Computed values

Task: estimate the PBE result for the (010) surface plane of KYC4 (C2/m, #12) (t_film = 9.7 Å).
Answer: electron affinity 3.04 eV

Q: What does GFN1-xTB (tight binding) give for a neutral monovacancy (V_Ge) in Ge (I41/amd, #141) (referenced to the elemental phases, 32 atoms per supercell, biaxial ε_∥ = +1% in (001))?
A: The formation energy is 0.98 eV.
As measured, Ge (Fd-3m) has a vacancy formation energy of 2.01 eV.

Task: estimate the PBEsol result for Li2Ga2AlGe (P1, #1).
Answer: volume 17.6 Å³/atom

Task: estimate the rSCAN result for the (11-20) surface of Zn3STe2 (P3m1) (8.3 Å film).
Answer: ionization energy 5.69 eV

Task: estimate the PW91 result for FeMo2 (P-3m1).
Answer: net magnetic moment 0.85 μB/atom

Task: estimate the PBEsol result for the (11-20) surface of PtSeTe (P3m1) (9.8 Å film).
Answer: work function 4.76 eV

Task: estimate the PBEsol result for the (10-10) surface plane of AuCuSn2 (P-3m1, #164) (t_film = 7.3 Å).
Answer: mean distance to the nearest neighbour 2.628 Å, distance between the film's outermost nuclei 5.611 Å and shortest distance between two atoms 2.611 Å

Task: estimate the LAK result for a 2D sheet of HfSnSe4.
Answer: electron affinity 6.10 eV

Q: What does PBEsol give for GaBAsSb (R3m, #160)?
A: The transverse speed of sound in a polycrystal is 3.183 km/s and the elastic Debye temperature is 384.1 K.

Task: estimate the PBEsol result for the (11-20) surface plane of TiS (P-6m2, #187) (t_film = 11.4 Å).
Answer: work function 3.73 eV

Q: What does PBEsol give for the (11-20) surface plane of ScAlO3 (R3c, #161) (t_film = 10.1 Å)?
A: The electron affinity is 2.80 eV.

Q: What does PET-MAD-S 1.6 (machine-learned potential) give for Sr2NF (R-3m, #166)?
A: The shear modulus (Hill average) is 41.45 GPa, the Young's modulus (Hill average) is 100.2 GPa, the elastic constant C11 is 121.6 GPa, the elastic constant C12 is 32.41 GPa, the elastic constant C13 is 25.45 GPa and the elastic constant C33 is 107.4 GPa.

Task: estimate the HSE06@PBE result for the (110) surface of SnSe2 (I-42d) (8.9 Å film).
Answer: calculated smallest direct gap 2.175 eV
Measurements on SnSe2 (phase not stated) find a smallest direct gap of 1.97 eV (single crystal, 77 K, allowed direct transitions, n-type, optical absorption).

Task: estimate the r²SCAN result for the (110) surface plane of tetragonal GeO2 (t_film = 9.5 Å).
Answer: calculated band gap 1.69 eV
Experiment gives bulk GeO2 (rutile, P42/mnm) a band gap of 4.68 eV (10 K, optical absorption).

Q: What does WC give for Au substituting for Ni in Ni (Fm-3m) (1 in 27)?
A: The density of states within about 0.4 eV of the Fermi level is 1.501 states/eV per atom, the spin polarisation near the Fermi level is -65.56 %, the net spin moment of the cell is 16.39 μB and the largest spin moment on one atom is 0.681 μB.

Q: What does r²SCAN+D3(BJ) give for SiGeO4 (P21)?
A: The calculated smallest direct gap is 5.185 eV.